## Al6PAs3Sb2 [Pmm2]
LDA results
computed max. energy gap near EF: 0.753 eV
computed energy gap between occupied and unoccupied states: 0.753 eV

## antiperovskite PbCa3O [Pm-3m], Pb-site Mn (Mn_Pb), 1 out of 8
HSEsol results
remark: doubtful
net spin magnetisation per cell: 5 μ_B

## Nb2O5 [Pbam], O-site N (N_O) (site 2 of 3), 1 out of 20
HSE06@PBE results
computed energy gap between occupied and unoccupied states: 1.933 eV
net spin magnetisation per cell: 1 μ_B
maximum spin magnetic moment on a single atom: 0.244 μ_B

## CsCNO(100) surface [Pnma], 11.7 Å thin film
MACE-MPA-0 (machine-learned potential) results
E_surf: 0.19 J m⁻²

## Al8PbIn3 [P-3m1]
MACE-MPA-0 (machine-learned potential) results
remark: doubtful: it relaxed to a cell whose proportions differ from the given one's by over 8%
shear modulus (VRH average): 9.91 GPa
polycrystalline Young's modulus (Hill): 27.91 GPa
C11: 59.52 GPa
C12: 40.53 GPa
C13: 47.70 GPa
C33: 70.69 GPa

## Ge [P-3m1], neutral interstitial H atom (H_i), (0001) biaxial strain ε = -2%, 36-atom cell, relative to the pure elements
PBE results
remark: doubtful
formation enthalpy: 1.38 eV

## Sn3CuZr5 [P63/mcm]
r²SCAN+rVV10+SOC results
computed band-gap energy: 0.00 eV

## SnCd2Se2Te [P-3m1], (11-20) surface, 8.3 Å film
LDA results
remark: doubtful
work function: 4.72 eV

## Na3PaF8 [I4/mmm], Ba substituting for Na (site 1 of 2), 1 in 6
r²SCAN+D3(BJ)-ATM results
net spin magnetisation per cell: 1 μ_B
maximum spin magnetic moment on a single atom: 0.456 μ_B

## L10-ordered GaMn(101) surface, 8.7 Å thin film
PBE results
average nearest-neighbor distance: 2.636 Å
vertical distance between the film's topmost and bottommost nuclei: 6.957 Å
minimum atomic pair distance r_min: 2.634 Å

## TiHfGe2(010) surface [Amm2], 5.7 Å thin film
vdW-DF2 results
density of states within about 0.2 eV of the Fermi energy: 0.868 states/eV per atom

## SrZrO3 [Pnma], F substituting for O (site 2 of 2), 4.17% F
LDA results
remark: doubtful
net spin magnetisation per cell: 0.002 μ_B
maximum spin magnetic moment on a single atom: 0.000 μ_B

## HgZnTe2 [Cm]
HSE06@PBE results
computed band-gap energy: 0.91 eV

## hexagonal Pd2Ge(10-10) surface, 17.4 Å thin film
PBE results
work function: 4.45 eV

## Ni3Pd3Rb4S8 [C2], neutral antisite Ni on the Pd sublattice (Ni_Pd) (site 3 of 3), relative to the pure elements, supercell of 36 atoms
PBE results
formation enthalpy: 0.11 eV

## rock salt AlN, Al-site In (In_Al), 1 out of 16
PBE results
remark: doubtful: it includes the strain energy of another functional's geometry
ΔE_sub: 5.22 eV

## tetragonal LaOCl [P4/nmm], (100) surface, 10.3 Å film
WC results
valence band maximum below the vacuum level: 5.56 eV

## Al2CS [R3m], C-site N (N_C), (0001) biaxial strain ε∥ = -2% (ordered-cell indexing), 1 of 7 sublattice sites
PBE results
ΔE_sub: -1.71 eV

## TiZrSr2O6 [P4mm]
vdW-DF-C09 results
E_form: -3.60 eV per atom

## Hg5Se4Te [I-4m2], (100) surface, 4.4 Å film
HSE06 results
computed direct gap Eg,dir: 1.746 eV

## GeSn3 [P2/m], Sn-site Ga (Ga_Sn) (next to 1 Ge and 3 Sn), with 8.33% gallium
r²SCAN+SOC results
density of states within about 0.4 eV of the Fermi energy: 0.163 states/eV per atom

## Ba2Ni5Ge4 [C2/m], (100) surface, 16.2 Å film
r²SCAN results
work function: 2.91 eV

## SnGe4Si7 [P1], Sb substituting for Ge (site 1 of 4), 1 in 8
PW91 results
remark: doubtful: it includes the strain energy of another functional's geometry
ΔE_sub: 0.90 eV

## Nb3CN2 [P-6m2], neutral N-on-C antisite, 24-atom cell, from the pure elements
r²SCAN results
remark: doubtful: it includes the strain energy of another functional's geometry
formation enthalpy: -2.19 eV

## BiNaSSe [Pmn21]
SevenNet-0 (machine-learned potential) results
shear modulus (VRH average): 12.26 GPa
polycrystalline Young's modulus (Hill): 32.78 GPa
νH: 0.337
polycrystalline longitudinal elastic wave velocity vl: 2.977 km/s
speed of sound (shear waves, polycrystal): 1.477 km/s
Debye temperature from elastic constants: 168.0 K

## Al2Ga2InAs5 [R3m]
PET-OMat-S (machine-learned potential) results
remark: without LO-TO splitting
ω_max(Γ): 356 cm⁻¹

## Sn2Si2SSe7 [P1]
PBEsol results
remark: doubtful
effective mass of electrons: 0.81 m₀

## Nb2TaTiC4(110) surface [P4mm], 11.1 Å thin film
r²SCAN results
E_surf: 1.65 J m⁻²

## PdPt3GeSi3 [Pm], neutral Ge vacancy defect (Vac_Ge), relative to the pure elements, supercell of 32 atoms
PBEsol results
formation enthalpy: 0.90 eV

## CdLiO2 [R-3m]
PBEsol results
E_form: -1.09 eV per atom

## Ga2PAs [P3m1], (11-20) surface, 7.8 Å film
PBE results
computed band-gap energy: 1.57 eV
experiment: bulk Ga2PAs (alloy, F-43m): band gap 2.0 eV (300 K)

## GaInSb2(11-20) surface [P3m1], 8.9 Å thin film
HSE06 results
valence band maximum below the vacuum level: 5.11 eV